Calculated properties

| formula | symmetry | functional | remark | formation enthalpy [eV/atom] | experiment |
|---|---|---|---|---|---|
| LaZnSn | Ima2 | PBEsol | - | -0.6 | - |
| LaLuO3 | C2/m | r²SCAN+D3(BJ) | doubtful: it includes the strain energy of another functional's geometry | -3.8 | - |
| BaCaHfZrO₆ | F4̄3m | MACE-MPA-0 (machine-learned potential) | - | -3.4 | - |
| WMoN₂ | Pmm2 | LDA | - | -0.6 | - |
| ZrTe2 | Pa-3 | rVV10 | - | -0.6 | ZrTe2 (P-3m1): formation enthalpy -294.1 kJ/mol (powder, 298.15 K, fluorine combustion calorimetry) |
| InAl₃O₆ | R3 | PBE | - | -2.6 | - |
| In₃GaAs₄ | Cm | r²SCAN | - | -0.4 | - |
| KScSn₂O₆ | Pmm2 | MACE-MPA-0 (machine-learned potential) | - | -2.1 | - |
| YSc₂AlN₄ | P2/m | PBE | - | -1.6 | - |
| TiTaSiGe | Pmmm | PBE | - | -0.3 | - |
| BeZn₃O₄ | I4̄2m | WC | - | -1.8 | - |
| Hf₂NbN₃ | P3̄m1 | PBE | doubtful: it includes the strain energy of another functional's geometry | -1.6 | - |